DFT-r2SCAN gives the tin silicide SnSi₃ (P3m1, no. 156) a volume of 23 Å^3/atom. HSE06@PBE gives PtBrCl (Cc, no. 9) a calculated energy gap of 2.1 eV. DFT (LDA) predicts that the Ag-Cu-Sn compound Ag₃Cu₃Sn₂ (Pm, no. 6) (remark: doubtful: it includes the strain energy of another functional's geometry) has a formation energy of 0.1 eV per atom. MACE-MPA-0 (machine-learned potential) predicts that CrTi₆C₄Al (P-6m2, no. 187) has a volume of 13 Å^3/atom. DFT-PBEsol predicts that the strontium hafnium lead oxide Sr₂HfPbO₆ (P4/mmm, no. 123) has a formation energy of -2.6 eV per atom. DFT-PBEsol gives ZnGePAs (P3m1, no. 156) an elastic stiffness coefficient c33 of 145.6 GPa and an elastic stiffness coefficient c44 of 26.45 GPa. DFT-PBEsol predicts that the Ca-Ga compound CaGa₂ (P6₃/mmc, no. 194) (external pressure of 0.5 GPa) has a volume of 20 Å^3/atom. DFT-r2SCAN predicts that SnSi₄C₃Ge₂ (P3m1, no. 156) has a density of states within about 0.2 eV of the Fermi energy of 0.135 states/eV per atom. PBE+D3(BJ) predicts that W₄Se₇Te (P3m1, no. 156) (biaxially strained by +1% in the (0001) plane) has an εzz (z normal to the (0001) plane) of -0.387 %. r²SCAN+SOC predicts that the yttrium scandium gallium nitride YSc₂GaN₄ (I4/mmm, no. 139) has a calculated energy gap of 0.9 eV. vdW-DF-cx predicts that NaNbF3 (Pm-3m) (at 12 GPa) has a calculated energy gap of 0.0 eV. DFT (LDA) gives InBAsSb (R3m) (remark: doubtful: the gap is so narrow that the bands may be inverted) a directionally averaged hole effective mass (harmonic mean) of 0.093 m0. DFT-PBEsol gives the potassium mercury tin sulfide K₂Hg₃Sn₂S₈ (C2, no. 5) a volume of 27 Å^3/atom. When K2Hg3Sn2S8 (Aea2) is measured, the volume is 27.20 Å³/atom (293 K, diffraction). rigid-ion Morse (force field) gives the strontium zinc oxide Sr₂Zn₃O₅ (Immm, no. 71) (external pressure of 4 GPa) a volume of 12 Å^3/atom. MS2 predicts that Ag (Im-3m, no. 229) has a calculated energy gap of 0.0 eV. Measurements on Ag (Fm-3m) find a band gap of 0 eV (a metal, no gap). DFT-PBEsol gives Ge₂ZnO₃ (C2/m, no. 12) a formation energy of -1.2 eV per atom.